{"formula": "frohbergite (FeTe₂)", "xc": "GGA-PBEsol", "a [Å]": 5.174, "lattice parameter b [Å]": 6.162, "lattice parameter c [Å]": 3.834, "crystal density [g/cm3]": 8.451, "nearest-neighbor distance averaged over all atoms [Å]": 2.515, "separation of the closest pair of atoms [Å]": 2.515, "observed": "a = 5.29, b = 6.27, c = 3.86 Å (on the paper's own axes), density 8.094 g/cm³ (frohbergite, X-ray)"}
{"formula": "fcc Fe", "sg": "Fm-3m", "case": "(001) surface, 5.2 Å film", "xc": "PW91", "remark": "not the ground state", "calculated energy gap [eV]": 0.00, "observed": "bulk Fe (gamma, Fm-3m): band gap 0 eV (metallic, no gap)"}